Calculated properties

1. 4H-Ge [P63/mmc, hexagonal], (0001) surface plane, 6.6 Å thick hydrogen-passivated film: DFT (PBE) ionization potential (IP) 4.65 eV
2. TaWMoN3 [P3m1]: DFT-LDA mean density of states in a window of roughly ±0.4 eV centred on E_F 0.482 states/eV per atom
3. B19 MoIr [Pmma, orthorhombic]: DFT (PBE) mean density of states in a window of roughly ±0.2 eV centred on E_F 0.702 states/eV per atom, average electron speed at the Fermi level 5.512 10⁵ m/s
4. ordered Hf0.8Zr0.2C [C2/m, monoclinic], (1 0 0) surface plane, slab thickness = 18.9 Å: DFT (PBE) vacuum work function 3.90 eV
5. ordered Ga0.5Al0.5Sb [R3m, rhombohedral]: PET-OMat-S (machine-learned potential) enthalpy of formation -0.14 eV per atom
6. YTiGe [P4/nmm, tetragonal], (1 0 0) surface plane, slab thickness = 4.0 Å: DFT-LDA vacuum work function 3.30 eV
7. zinc-blende CdSe [F-43m], neutral O interstitial, 32-atom cell: r²SCAN0 computed largest gap near E_F 2.419 eV, computed highest occupied to lowest unoccupied eigenvalue gap 2.419 eV [lab value: undoped CdSe (zinc blende, F-43m): band gap = 1.71 eV]
8. Fe4Ni [C2/m]: PET-OMat-S (machine-learned potential) lowest zone-centre optic mode frequency (negative when imaginary) 122.2 cm⁻¹
9. Si2CGe [P63mc], (11-20) surface, 5.1 Å film: DFT (PBEsol) mean density of states in a window of roughly ±0.2 eV centred on E_F 0.514 states/eV per atom
10. ZnCd2WN4 [Pc]: GLLB-SC electron effective mass m* 0.69 mₑ
11. w-BN [P63mc, hexagonal], (11-20) surface plane, slab thickness = 5.1 Å: hybrid DFT (HSE06) computed minimum direct band gap 5.377 eV [lab value: BN (hexagonal (layered), P63/mmc): smallest direct gap = 6.42 eV (film, 300 K, photocurrent excitation spectroscopy)]
12. NbMoN2 [P-6m2, hexagonal], (11-20) surface plane, slab thickness = 5.8 Å: DFT (PBEsol) mean density of states in a window of roughly ±0.2 eV centred on E_F 0.639 states/eV per atom
13. Si7P [Amm2], middle pair: rSCAN computed largest gap near E_F 0.441 eV, computed highest occupied to lowest unoccupied eigenvalue gap 0.000 eV
14. ordered Mg0.25Cd0.25Zn0.5S [P3m1, trigonal], (11-20) surface plane, slab thickness = 3.9 Å: DFT (PBEsol) surface energy γ 0.40 J m-2
15. Cs4PdNiSb4 [C2/m, monoclinic], (0 1 0) surface plane, slab thickness = 15.1 Å: DFT (PBEsol) (remark: doubtful: the cells may differ in a second way, such as a distortion that only some of them made, so their differences needn't come from the stated change) ionization potential (IP) 2.69 eV
16. MoGeSi [I4mm, tetragonal], (1 0 0) surface plane, slab thickness = 4.9 Å: optB88-vdW (remark: doubtful: it includes the strain energy of another functional's geometry) surface energy γ 2.07 J m-2
17. NiAs2O4 [P42/mbc, tetragonal]: DFT (PBEsol) cell length a 8.156 Å, cell length c 5.660 Å [lab value: a = 8.237, c = 5.631 Å (tetragonal)]
18. Nb2CP [P63/mmc], (11-20) surface, 8.2 Å film: DFT (r2SCAN) surface energy γ 2.58 J m-2
19. fcc Ni, (0 0 1) surface plane, slab thickness = 5.3 Å: DFT (PBE) magnetic moment 0.71 μB/atom
20. wurtzite Si0.5Ge0.5, (10-10) surface plane, 16.9 Å thick hydrogen-passivated film: DFT (r2SCAN) excess energy per unit surface area vs. the bulk and free H2 molecules 0.225 J m-2
21. ordered In0.2Ga0.4Al0.4As [Cm, monoclinic], (0 1 0) surface plane, slab thickness = 6.2 Å: PBE+D3(BJ) electron affinity χ 4.71 eV
22. RbO [Immm, orthorhombic]: SevenNet-l3i5 (machine-learned potential) enthalpy of formation -1.01 eV per atom [lab value: formation enthalpy = -472 kJ/mol for Rb2O2 (298 K)]
23. NaAlAsI [Fmmm, orthorhombic], (1 1 0) surface plane, slab thickness = 11.7 Å: DFT-LDA electron affinity χ 3.84 eV
24. rutile HfO2, (0 0 1) surface plane, slab thickness = 6.4 Å: vdW-DF-C09 ionization potential (IP) 6.36 eV
25. TaWC [P3m1, trigonal], neutral V_Ta defect, 27 atoms per supercell, pure elements as reference: DFT (PBEsol) E_form 4.64 eV
26. ScInO3 [R3c]: DFT-LDA static ε_r 15.6
27. scheelite SrWO4 [I41/a], (001) surface, 8.9 Å film: WC (remark: doubtful: it includes the strain energy of another functional's geometry) surface energy γ 0.54 J m-2
28. MgZnO2 [P3m1], (11-20) surface, 4.9 Å film: DFT (PBE) avg. NN distance r_NN 1.925 Å, separation of the film's two opposite outermost atomic planes 3.321 Å, minimum nearest-neighbour distance 1.884 Å
29. ordered Cs0.5K1.5PtC2 [P3m1, trigonal]: DFT (PBE) incompressibility 37 GPa
30. SnPtS2Se2 [Pm, monoclinic], 2D slab, 2 monolayers: optB88-vdW (remark: doubtful) electron affinity χ 4.71 eV
31. BeGeAsP [Pm, monoclinic], neutral Ge_i defect, 32 atoms/cell: WC mean density of states in a window of roughly ±0.4 eV centred on E_F 0.168 states/eV per atom
32. Y2OTe2 [P-6m2, hexagonal], (11-20) surface plane, slab thickness = 6.0 Å: DFT (r2SCAN) (remark: doubtful: it includes the strain energy of another functional's geometry) surface energy γ 0.52 J m-2